DFT results

We ran PBEsol on cubic Laves phase LuAl2 (Fd-3m) and found that its formation energy per atom is -0.5 eV/atom.
When Cs2CdPbBr6 (P4/mmm) is calculated with r2SCAN, the V/N is 38 Å^3/atom.
Experimentally, unstrained Hf1 O3 Pb1 (perovskite, Pbam) has a band gap of 3.4 eV (optical measurement). When Hf1 O3 Pb1 (R3m) (biaxial ε∥ = +2%, (0001) plane) is calculated with HSE06, the calculated bandgap is 4.1 eV.
When Cd5 Mg1 S3 Te3 (Pm) is calculated with PET-OMat-S (machine-learned potential), the V/N is 30 Å^3/atom.
When Cs1 F3 Mg1 (Pm-3m) is calculated with PBEsol, the εs is 7.
We ran r2SCAN on MgFeGe (P-62m) and found that its magnetization M is 0.8 μB per atom.
We ran AM05 on In1 Li1 Se1 Te1 (I2_12_12_1) (biaxial ε∥ = +0.75%, (001) plane) and found that its electron band mass is 0.21 m0.
When O2 Sn1 Zn1 (P4mm) is calculated with LDA (remark: without LO-TO splitting), the highest Γ-point phonon frequency is 557 cm⁻¹.
When ordered PbS0.25Se0.5Te0.25 (Cm) (biaxially strained by +1.5% in the (100) plane, cell otherwise fixed) is calculated with PBEsol, the electron band mass is 0.12 m0.
When Cl2 Mg1 (P4_2/mnm) is calculated with LDA, the directionally averaged hole effective mass (harmonic mean) is 1.422 m0.
When As1 In3 Sb2 (Imm2) is calculated with PBE, the V/N is 35 Å^3/atom.
When ordered Ge0.5Si0.5O2 (P321) is calculated with r2SCAN, the V/N is 17 Å^3/atom.
When HfZr3N4 (P4/mmm) (-2.4% biaxial strain in the (001) plane) is calculated with PET-MAD-S 1.6 (machine-learned potential), the elastic strain energy is 25.58 meV atom⁻¹ and the average in-plane stress (tensile positive) is -15.13 GPa.
When Se5 Ti1 W1 (Pmn2_1) (2.5 GPa) is calculated with HSE06, the calculated bandgap is 0.9 eV.
When Ag2PbO2 (C2/c) (+3% biaxial strain in the (001) plane, other dimensions held) is calculated with PBE, the electron band mass is 0.73 m0.
When Bi1 Br1 Cu2 (P-6m2) is calculated with r2SCAN, the calculated bandgap is 0.0 eV.